Sr2SnS4 in #40, self-localized hole
functional: r2SCAN+rVV10
self-trapping energy: 0.26 eV
Et − Ev: 0.94 eV
structural distortion energy ΔE_dist: 0.68 eV

Cu2SO4 (copper(I) sulfate) in #70, (011) face, terminated by Cu over O, from the bulk band edges
functional: r2SCAN+rVV10
valence band maximum below the vacuum level: 5.20 eV

Y3Cu3Sb4 in #220, Mg replacing Cu, under the most favorable growth conditions for the defect
functional: r2SCAN with HSE06 band edges
E_f(q = +1, EF = E_VBM): 1.80 eV
E_f(q = 0, EF = E_VBM): 2.43 eV

ZnIn2Se2S2 in #1, vacant Zn site
functional: HSE06
remark: further charges may be stable
transition level ε(2+/0) measured from the VBM: 0.28 eV
transition level ε(2+/0) measured down from the CBM: 1.90 eV
acceptor ionization energy (0/-): 0.96 eV
transition level ε(0/-) measured down from the CBM: 1.23 eV
transition level ε(-/2-) measured from the VBM: 1.21 eV
transition level ε(-/2-) measured down from the CBM: 0.97 eV

Ca6TaO8 in Fm-3m
functional: r2SCAN
net spin moment: 0.02 μ_B/atom

double perovskite La2MgPtO6, vacant Mg site, under the most favorable growth conditions for the defect
functional: r2SCAN with HSE06 band edges
remark: further charges may be stable
E_f(q = -1, EF = E_VBM): 3.02 eV
E_f(q = -2, EF = E_VBM): 3.71 eV

alphaII-vanadyl phosphate
functional: r2SCAN+rVV10
cell volume per atom: 11.3 A^3/atom
measured: VO(PO4) (Pnma): volume = 11.87 Å³/atom (diffraction)

ScPd2Zn3 in #191, (11-20) face, terminated by 2 Zn over ScPd2Zn
functional: r2SCAN
electron work function: 4.24 eV

CoSbS3 in #62, vacant Sb site, under the most favorable growth conditions for the defect
functional: r2SCAN with HSE06 band edges
remark: further charges may be stable
E_form (EF at midgap): 0.89 eV

HfTi3O8 in #2, Cr replacing Hf
functional: r2SCAN with HSE06 band edges
transition level ε(2+/+) measured from the VBM: 1.00 eV
transition level ε(2+/+) measured down from the CBM: 3.06 eV
transition level ε(+/0) measured from the VBM: 1.28 eV
donor ionization energy (+/0): 2.77 eV
acceptor ionization energy (0/-): 1.94 eV
transition level ε(0/-) measured down from the CBM: 2.12 eV

LiAuF4 in C2/c, F vacancy, site 8f at 0.13 0.34 0.18
functional: r2SCAN with HSE06 band edges
transition level ε(+/0) measured from the VBM: 1.84 eV
donor ionization energy (+/0): 2.50 eV
acceptor ionization energy (0/-): 3.82 eV
transition level ε(0/-) measured down from the CBM: 0.52 eV

Y2P4O13 in C2221, (100) surface, ending in half a plane of O over 2 O (out of PO2), half a plane of Y2P2O4, P (out of PO2), half a plane of O and O, from the bulk band edges
functional: r2SCAN
electron affinity χ: 2.13 eV

Bi2O2Te0.25Se0.75 in #139, randomly mixed alloy
functional: HSE06
computed bandgap energy: 0.83 eV

GeVTe6 in #12, (201) face, terminated by a half-occupied layer of Te over Te, Te, a half-occupied layer of Te and V, from the bulk band edges
functional: r2SCAN+rVV10
valence band maximum below the vacuum level: 4.74 eV

triclinic CaSi2O5, N replacing O, 2i Wyckoff site with reduced coordinates (0.48, 0.28, 0.12)
functional: HSE06
acceptor ionization energy (0/-): 1.91 eV
transition level ε(0/-) measured down from the CBM: 5.03 eV

NaLi3SiO4 in #88, Li-on-Na antisite, under the most favorable growth conditions for the defect
functional: r2SCAN with HSE06 band edges
E_f(q = 0, EF = E_VBM): 0.30 eV

Zn2SiO4-III in Pnma, interstitial Zn
functional: HSE06
remark: further charges may be stable
transition level ε(2+/+) measured from the VBM: 4.10 eV
transition level ε(2+/+) measured down from the CBM: 0.60 eV

GaP, Ge migration by the interstitial mechanism, zinc-blende, charge +2
functional: HSE06
activation energy for 3D migration: 1.34 eV

rhombohedral bismuth selenide in #166, H in an interstitial position, under the most favorable growth conditions for the defect
functional: r2SCAN+rVV10 with HSE06 band edges
E_f(q = +1, EF = E_VBM): 0.71 eV
E_f(q = 0, EF = E_VBM): 1.53 eV
E_f(q = -1, EF = E_VBM): 2.46 eV

rocksalt strontium sulfide in #225, O replacing S
functional: DD-RSH-CAM
transition level ε(2+/0) measured from the VBM: 0.90 eV
transition level ε(2+/0) measured down from the CBM: 3.37 eV

AgNi(SO4)2 in #2, (010) face, terminated by O (out of SO) over S (out of SO) and O
functional: r2SCAN
on-site magnetic moment μ of the outermost Ni atoms: 1.62 Bohr magnetons
on-site magnetic moment μ of the outermost Ag atoms: 0.40 Bohr magnetons

GaN (gallium nitride), complex formed by H in an interstitial position and F in an interstitial position
functional: HSE06
remark: F_i–H_i can rearrange into a lower defect; shallow levels aren't counted
min. stable charge state: 0 e

Sc5As4Te in #71, neutral vacant Sc site, Wyckoff position 2a at (0, 0, 0), Sc-rich limit
functional: r2SCAN
E_form: 2.94 eV

PtSe in #131, (100) face, terminated by a half-occupied layer of PtSe2 over Pt
functional: r2SCAN
change in distance of the outermost Pt atoms from the slab midplane on relaxation: -0.44 Å
change in distance of the outermost Se atoms from the slab midplane on relaxation: -0.18 Å

c-boron nitride, complex formed by H in an interstitial position and S replacing N
functional: PBE0
pairing energy (positive = bound) for (S_N-H_i)^{0} formed from S_N^{+} + H_i^{-}: 1.60 eV

Mo2Se3S in P3m1
functional: r2SCAN+rVV10
cell volume per atom: 20.0 A^3/atom

Ti8C2N3 in C2/m, (110) surface, ending in 2 Ti over CN
functional: r2SCAN
electron work function: 3.33 eV

Sc2S3 (scandium(III) sulfide) in #12, Li in an interstitial position, under the most favorable growth conditions for the defect
functional: r2SCAN with HSE06 band edges
E_f(q = +1, EF = E_VBM): -1.91 eV
E_f(q = 0, EF = E_VBM): -0.01 eV

Ni2In-type Zr2Al, (10-10) face, terminated by ZrAl over ZrAl
functional: r2SCAN
electron work function: 3.86 eV

MgTiI4 in #10
functional: r2SCAN+U+rVV10
monolayer electron affinity χ: 3.23 eV
layer thickness between outermost atomic planes: 3.32 Å
layer strain upon isolation from the bulk: 0.0 %
bulk layer spacing d: 6.85 Å
shortest interlayer contact: 4.26 Å

BaGa2Br6 in R3
functional: HSE06
computed monolayer band gap: 4.47 eV

Sm2O2(CN2) in P-3m1, N on O's site
functional: r2SCAN with HSE06 band edges
remark: 4f levels left out
transition level ε(3+/2+) measured from the VBM: 0.61 eV
transition level ε(3+/2+) measured down from the CBM: 4.44 eV
acceptor ionization energy (0/-): 1.54 eV
transition level ε(0/-) measured down from the CBM: 3.50 eV